Formula; Space group; System; Functional; Remark; Maximum zone-center phonon frequency (no LO-TO splitting) [cm^-1]; lab value
SrPdAl3; I4mm, No. 107; -; vdW-DF3-opt1; without LO-TO splitting; 310; -
Au3Cu5; Cmmm, No. 65; pressure: 12 GPa; DFT-HSE06; without LO-TO splitting; 234; -
Bi2O2Se (bismuth oxyselenide); I4/mmm, No. 139; (100)-plane biaxial strain: +3%, cell clamped out of plane; HISS; without LO-TO splitting; 423; -
In2AlAs3; Imm2, No. 44; -; DFT-r2SCAN; without LO-TO splitting; 342; -
TaSi; P-6m2, No. 187; -; DFT-PBEsol; without LO-TO splitting; 417; -
Ta2VCo2Ni; C2/m, No. 12; -; DFT-PBEsol; without LO-TO splitting; 364; -
GeSb2Se4; R-3m, No. 166; -; DFT (LDA); without LO-TO splitting; 210; -
AlBAs2; P-4m2, No. 115; biaxially strained by -0.75% in the (001) plane; DFT-HSE06; without LO-TO splitting; 650; -
Te (tellurium); P4_1, No. 76; -; PET-MAD-S 1.6+D3(BJ) (machine-learned potential); without LO-TO splitting; 174; Te (P3121): highest zone-centre phonon 141.2 cm⁻¹ (powder, Raman)
SnTe (tin telluride); Pnma, No. 62; -; r2SCAN+rVV10; without LO-TO splitting; 149; -
In2CuO4; I4/mmm, No. 139; -; DFT-HSE06; without LO-TO splitting; 785; -
CaZn2Si2; I4/mmm, No. 139; -; DFT (LDA); without LO-TO splitting; 471; -
SrCaAu2Al2; P-3m1, No. 164; -; DFT-PBEsol; without LO-TO splitting; 280; -
Pb2CdS3; Immm, No. 71; biaxially strained by +4.5% in the (001) plane; DFT-PBEsol; without LO-TO splitting; 226; -
ordered Sn2.5Si0.5C; R3m, No. 160; -; DFT-PBEsol; without LO-TO splitting; 573; -
HfNi2P2; I4/mmm, No. 139; -; BEEF-vdW; without LO-TO splitting; 465; -